First-principles data

Compound; Space group; Case; Functional; Remark; Result; measured
Li2SnO3; Cmmm; -; DFT-r2SCAN; -; "lattice parameter along the a axis 4.159 Å; cell parameter along the b axis 9.522 Å; lattice parameter c 3.135 Å; density 4.830 g/cc; average nearest-neighbor distance 1.981 Å; average distance from Sn to its 6 nearest neighbors 2.073 Å"; Li2SnO3 (β, C2/c): density = 4.98 g/cm³ (single crystal, X-ray density, X-ray diffraction)
LiYS2; I41/amd; -1.6% biaxial strain in the (001) plane; DFT-r2SCAN; -; "lattice parameter along the a axis 5.343 Å; lattice parameter c 11.34 Å; density 3.282 g/cc; average nearest-neighbor distance 2.673 Å; shortest center-to-vertex distance in the Li coordination polyhedron 2.673 Å; distance from lithium to the furthest atom in its first coordination sphere 2.931 Å"; -
tetragonal Co1 Sn2; #140; -; DFT-r2SCAN; -; "lattice parameter along the a axis 6.306 Å; lattice parameter c 5.436 Å; density 9.107 g/cc; average nearest-neighbor distance 2.715 Å"; a = 6.361, c = 5.45 Å (tetragonal)
monoclinic Au1 Cs2 Cu1 Se2; #12; -; DFT-r2SCAN; -; "lattice parameter along the a axis 15.69 Å; cell parameter along the b axis 5.474 Å; lattice parameter c 5.361 Å; density 4.938 g/cc; average nearest-neighbor distance 2.767 Å; angle between the a and c axes of the conventional cell 91.06 °"; -
monoclinic As1 Cd2 Ge2 P3; #5; -; DFT-HSE06; -; "lattice parameter along the a axis 12.37 Å; cell parameter along the b axis 5.797 Å; lattice parameter c 5.836 Å; density 4.820 g/cc; average nearest-neighbor distance 2.406 Å; angle between the a and c axes of the conventional cell 117.7 °"; -
tetragonal Al3 As1 P2; #119; -; DFT-r2SCAN; -; "lattice parameter along the a axis 3.917 Å; lattice parameter c 16.61 Å; density 2.838 g/cc; average nearest-neighbor distance 2.389 Å; shortest center-to-vertex distance in the As coordination polyhedron 2.436 Å; distance from arsenic to the furthest atom in its first coordination sphere 2.436 Å"; -
rhombohedral Sb2Te3; R-3m; +1.6% uniaxial strain along [1-100]; r2SCAN+D3(BJ); -; "lattice parameter along the a axis 4.328 Å; lattice parameter c 30.73 Å; density 6.322 g/cc; average nearest-neighbor distance 3.033 Å; shortest center-to-vertex distance in the Te coordination polyhedron 2.999 Å; distance from tellurium to the furthest atom in its first coordination sphere 3.171 Å"; "unstrained Sb2Te3 (R-3m): a = 4.27, c = 30.4 Å (single crystal, approximate, hexagonal cell); unstrained Sb2Te3 (rhombohedral, R-3m): density = 6.5 g/cm³"
tetragonal Pt1 V8; #139; -; DFT-r2SCAN; -; "lattice parameter along the a axis 8.895 Å; lattice parameter c 3.044 Å; density 8.310 g/cc; average nearest-neighbor distance 2.553 Å"; -
Co4Al3Ge; Pmmm; -; DFT-r2SCAN; -; "lattice parameter along the a axis 2.848 Å; cell parameter along the b axis 4.010 Å; lattice parameter c 8.015 Å; density 7.063 g/cc; average nearest-neighbor distance 2.433 Å; average distance from Al to its 14 nearest neighbors 2.623 Å"; -
InGaAlAs3; Cm; -; DFT-r2SCAN; -; "lattice parameter along the a axis 13.63 Å; cell parameter along the b axis 4.105 Å; lattice parameter c 5.822 Å; density 4.919 g/cc; average nearest-neighbor distance 2.481 Å; angle between the a and c axes of the conventional cell 115.3 °"; -
Na2ThP2; P-3m1; -; DFT-r2SCAN; -; "lattice parameter along the a axis 4.386 Å; lattice parameter c 7.377 Å; density 4.593 g/cc; average nearest-neighbor distance 2.860 Å; shortest center-to-vertex distance in the P coordination polyhedron 2.837 Å; distance from phosphorus to the furthest atom in its first coordination sphere 3.067 Å"; -
monoclinic Cd1 I6 Sn2; #12; +0.5% uniaxial strain along [100]; r2SCAN+rVV10; -; "lattice parameter along the a axis 16.11 Å; cell parameter along the b axis 4.379 Å; lattice parameter c 10.35 Å; density 5.210 g/cc; average nearest-neighbor distance 3.079 Å; shortest center-to-vertex distance in the Cd coordination polyhedron 3.006 Å"; -
monoclinic Br2 Pb2 Te1; #12; -; r2SCAN+rVV10; -; "lattice parameter along the a axis 7.797 Å; cell parameter along the b axis 4.502 Å; lattice parameter c 10.25 Å; density 6.696 g/cc; average nearest-neighbor distance 3.087 Å; average distance from Pb to its 6 nearest neighbors 3.146 Å"; -
orthorhombic F1 O1 Sb1; #33; -; r2SCAN+D3(BJ); doubtful: two programs disagree under rVV10; lattice parameter along the a axis 5.804 Å; -
orthorhombic Co2 Sn1 Zr2; #65; -; DFT-PBEsol; -; "lattice parameter along the a axis 3.856 Å; cell parameter along the b axis 13.38 Å; lattice parameter c 3.298 Å; density 8.179 g/cc; average nearest-neighbor distance 2.552 Å"; -
tetragonal Cu1 Pd3; #123; -; DFT-r2SCAN; -; "lattice parameter along the a axis 2.734 Å; lattice parameter c 7.543 Å; density 11.27 g/cc; average nearest-neighbor distance 2.644 Å; average distance from Pd to its 12 nearest neighbors 2.733 Å"; -
Y2Fe2CSi2; C2/m; at 1.5 GPa; DFT-r2SCAN; -; "lattice parameter along the a axis 10.49 Å; cell parameter along the b axis 3.902 Å; lattice parameter c 6.709 Å; density 5.609 g/cc; average nearest-neighbor distance 2.135 Å"; -
orthorhombic Al9 Nb2 Ti1; #69; at 7.5 GPa; DFT-r2SCAN; -; "lattice parameter along the a axis 5.326 Å; cell parameter along the b axis 8.427 Å; lattice parameter c 15.97 Å; density 4.415 g/cc; average nearest-neighbor distance 2.652 Å; shortest center-to-vertex distance in the Ti coordination polyhedron 2.636 Å"; -
tetragonal Ag1 F1 Pb1 Te1; #129; -; DFT-r2SCAN; -; "lattice parameter along the a axis 4.272 Å; lattice parameter c 9.941 Å; density 8.453 g/cc; average nearest-neighbor distance 2.742 Å; shortest center-to-vertex distance in the F coordination polyhedron 2.573 Å; distance from fluorine to the furthest atom in its first coordination sphere 2.573 Å"; -
rhombohedral Hf2 N1 Zn1; #166; -; DFT-r2SCAN; -; "lattice parameter along the a axis 3.214 Å; lattice parameter c 20.62 Å; density 11.78 g/cc; average nearest-neighbor distance 2.396 Å; shortest center-to-vertex distance in the N coordination polyhedron 2.239 Å; distance from nitrogen to the furthest atom in its first coordination sphere 2.239 Å"; -
rhombohedral As2 Cs1 Cu3 K2; #166; at 8 GPa; DFT-r2SCAN; -; "lattice parameter along the a axis 5.467 Å; lattice parameter c 19.95 Å; density 5.320 g/cc; average nearest-neighbor distance 2.665 Å; shortest center-to-vertex distance in the Cu coordination polyhedron 2.299 Å; distance from copper to the furthest atom in its first coordination sphere 2.299 Å"; -
tetragonal Ca1 Pt1 Si3; #107; -; DFT-r2SCAN; -; "lattice parameter along the a axis 4.226 Å; lattice parameter c 9.846 Å; density 6.033 g/cc; average nearest-neighbor distance 2.544 Å"; a = 4.218 Å (298 K, powder X-ray diffraction)
tetragonal Ag2 In1 Y3; #123; -; DFT-r2SCAN; -; "lattice parameter along the a axis 3.644 Å; lattice parameter c 11.19 Å; density 6.675 g/cc; average nearest-neighbor distance 3.157 Å"; -
trigonal C1 Ge1 Si1; #156; at 9 GPa; DFT-r2SCAN; -; "lattice parameter along the a axis 3.270 Å; lattice parameter c 8.553 Å; density 4.726 g/cc; average nearest-neighbor distance 1.932 Å; shortest center-to-vertex distance in the Ge coordination polyhedron 1.943 Å; distance from germanium to the furthest atom in its first coordination sphere 1.997 Å"; -
Fe2BiSbO8; Immm; +1.6% uniaxial strain along [100]; DFT-HSE06; -; "lattice parameter along the a axis 6.395 Å; cell parameter along the b axis 6.476 Å; lattice parameter c 6.673 Å; density 6.855 g/cc; average nearest-neighbor distance 2.004 Å; distance from iron to the furthest atom in its first coordination sphere 2.032 Å"; -
monoclinic Al1 B2 N3; #8; -3% uniaxial strain along [100]; r2SCAN+rVV10; -; "lattice parameter along the a axis 5.556 Å; cell parameter along the b axis 2.634 Å; lattice parameter c 7.031 Å; density 3.000 g/cc; average nearest-neighbor distance 1.534 Å; shortest center-to-vertex distance in the Al coordination polyhedron 1.823 Å"; -
cubic O4 Pb1 Zn2; #227; -; DFT-r2SCAN; -; "lattice parameter along the a axis 8.797 Å; density 7.843 g/cc; average nearest-neighbor distance 2.090 Å"; -
orthorhombic Al4 As3 P1; #25; -3% uniaxial strain along [001]; DFT-r2SCAN; -; "lattice parameter along the a axis 4.019 Å; cell parameter along the b axis 8.040 Å; lattice parameter c 5.450 Å; density 3.430 g/cc; average nearest-neighbor distance 2.409 Å; shortest center-to-vertex distance in the As coordination polyhedron 2.441 Å"; -
cubic Nb1 O1; #221; at 2.5 GPa; DFT-r2SCAN; -; "lattice parameter along the a axis 4.204 Å; density 7.301 g/cc; average nearest-neighbor distance 2.102 Å; shortest center-to-vertex distance in the O coordination polyhedron 2.102 Å; distance from oxygen to the furthest atom in its first coordination sphere 2.102 Å; volumetric strain -0.933 %"; "Nb1 O1 (NaCl type, Pm-3m) at ambient pressure: a = 4.21 Å; Nb1 O1 (cubic, Pm-3m) at ambient pressure: density = 7.3 g/cm³ (theoretical density)"
tetragonal Ga2 Mn1 Ti1; #123; -; DFT-PBEsol; -; "lattice parameter along the a axis 2.742 Å; lattice parameter c 7.402 Å; density 7.229 g/cc; average nearest-neighbor distance 2.630 Å; average distance from Ga to its 12 nearest neighbors 2.702 Å"; -
B3P2Sb; Imm2; at 6 GPa; DFT-r2SCAN; -; "lattice parameter along the a axis 3.316 Å; cell parameter along the b axis 9.968 Å; lattice parameter c 4.721 Å; density 4.600 g/cc; average nearest-neighbor distance 1.975 Å; shortest center-to-vertex distance in the B coordination polyhedron 1.928 Å"; -
orthorhombic In1 Pt1 Zn1 Zr1; #44; -; DFT-r2SCAN; -; "lattice parameter along the a axis 4.651 Å; cell parameter along the b axis 4.651 Å; lattice parameter c 6.615 Å; density 10.83 g/cc; average nearest-neighbor distance 2.853 Å; average distance from Pt to its 8 nearest neighbors 2.854 Å"; -